DFT results

Task: estimate the hybrid DFT (HSE06) result for the (110) surface of sodium chloride (NaCl) (top layer half a plane of NaCl, then NaCl, from the bulk band edges).
Answer: EA 1.04 eV
When NaCl (Fm-3m) is measured, the electron affinity is 0.5 eV.

Q: What does r2SCAN+rVV10 give for the wurtzite cadmium telluride(10-10) surface (top layer CdTe, then CdTe, from the bulk band edges)?
A: The EA is 4.32 eV.
In experiments on CdTe (F-43m), the electron affinity is 4.28 eV.

Task: estimate the r2SCAN+U result for the (101) surface of Ti2VO6 in P42/mnm (ending in O over Ti, O, O and Ti, from the bulk band edges).
Answer: EA 5.48 eV

Task: estimate the r2SCAN+rVV10 result for the (010) surface of Ba4GeSiS8 in Pmc21 (ending in Ba over 2 S, from the bulk band edges).
Answer: EA 1.91 eV